Computed values

crystal & symmetry & case & observed & functional & remark & result \\
\hline
WMo$_{3}$ & #10 & uniaxial [100] strain of +4.5% & - & PBEsol & - & a 2.835 angstrom; b-axis length 4.375 angstrom; c lattice constant 5.137 angstrom; ρ 12.51 g/cc; nearest-neighbor distance averaged over all atoms 2.695 angstrom; shortest Mo–X distance (X in the first shell) 2.694 angstrom \\
HgMg$_{3}$S$_{3}$Se & #156 & - & - & PBE & - & bulk modulus B$_{0}$ 51 GPa \\
Hf$_{4}$Co$_{7}$Ge$_{6}$ & #229 & +1.2% equibiaxial strain in (110) & - & PET-OMat-S (machine-learned potential) & - & elastic strain energy 4.363 meV atom⁻¹; average of the two in-plane principal stresses (tension taken as positive) 4.020 GPa \\
GaBP$_{2}$ & #156 & - & - & PBEsol & - & a 3.488 angstrom; c lattice constant 5.907 angstrom; ρ 3.801 g/cc; nearest-neighbor distance averaged over all atoms 2.074 angstrom; shortest P–X distance (X in the first shell) 1.974 angstrom; longest center-to-vertex distance in the P coordination polyhedron 2.332 angstrom \\
Co$_{5}$Ni$_{3}$Si$_{2}$Ge$_{2}$ & #25 & - & - & r2SCAN & doubtful & total magnetic moment per atom 0.15 μB/atom \\
L12 VPd$_{3}$ & - & - & - & RPBE & not the ground state & E$_{f}$ -0.23 eV per atom \\
BaMn$_{2}$As$_{2}$ & #139 & +0.5% equibiaxial strain in (001) & - & LDA & - & total magnetic moment per atom 0.00 μB/atom \\
WS$_{3}$ & #191 & pressurized to 4 GPa & - & PBEsol & - & volume change -4.718 % \\
HfTi$_{2}$SnS$_{8}$ & #12 & - & - & PBE & - & calculated band gap E$_{g}$ 0.00 eV \\
4H-ZnS & - & -0.8% equibiaxial strain in (0001) & unstrained ZnS (4H, P63mc): band gap 3.85 eV & HSE03 & - & calculated lowest direct bandgap 3.298 eV \\
HfGe$_{2}$Si$_{3}$N$_{8}$ & #6 & - & - & r2SCAN & - & calculated band gap E$_{g}$ 3.15 eV \\
Ag2ClBr & R-3m & +1.5% biaxial strain in the (0001) plane & - & PBE & - & strain perpendicular to the (0001) plane -2.191 % \\
InGaSe2 & - & sheet, +0.75% biaxial strain in its plane & - & MACE-MPA-0 (machine-learned potential) & without LO-TO splitting & highest phonon wavenumber at q = 0 (without LO–TO splitting) 246 cm-1 \\
TiSi & Cmmm & - & - & PBE & - & average volume per atom 14.7 A^3/atom \\
TaCrC$_{2}$ & #166 & fixed TaWC$_{2}$ cell & - & LDA & - & calculated band gap E$_{g}$ 0.00 eV \\
NbFe6Ge6 & P6/mmm & - & - & PBEsol & - & E$_{f}$ -0.25 eV per atom \\
CaRu$_{2}$HfO$_{6}$ & #155 & fixed CaAl$_{2}$HfO$_{6}$ cell & - & PBEsol & - & DOS within ~0.2 eV of E$_{F}$ 0.625 states/eV per atom; degree of spin polarisation around E$_{F}$ -9.68 %; maximum local spin moment 0.446 μB \\
wurtzite GaN & #186 & - & band gap 3.39 eV (300 K) & GW (G0W0@PBE) & - & calculated band gap E$_{g}$ 2.83 eV \\
CuScO$_{2}$ & #187 & - & CuScO2 (phase not stated): band gap 3.5 eV & LDA+U & - & calculated band gap E$_{g}$ 0.00 eV \\
vacancy-ordered double perovskite Cs2TeCl6 & Fm-3m & - & volume 31.69 Å³/atom (diffraction) & PET-MAD-S 1.6 (machine-learned potential) & - & average volume per atom 32.6 A^3/atom \\
Pb2SiGe3 & P3m1 & +2% biaxial strain in the (0001) plane & - & PBE & - & DOS within ~0.2 eV of E$_{F}$ 0.179 states/eV per atom; average of the two in-plane principal stresses (tension taken as positive) 1.470 GPa \\
CsRu$_{2}$O$_{6}$ & #227 & - & - & PBEsol & doubtful & E$_{f}$ -1.21 eV per atom \\
ZrO$_{2}$ & #137 & - & ZrO2 (tetragonal, P42/nmc): smallest direct gap 5.87 eV (film, nanostructure, 5 nm layers in Al2O3 nanolaminate, Al2O3 absorption subtracted, optical transmission and reflection) & r2SCAN & - & calculated lowest direct bandgap 4.668 eV \\
Sb2Te3 & R-3m & +1% biaxial strain in the (0001) plane & - & PET-OMat-S+D3(BJ) (machine-learned potential) & - & lowest optical-branch frequency at the BZ center (negative for an imaginary mode) 50.27 cm-1 \\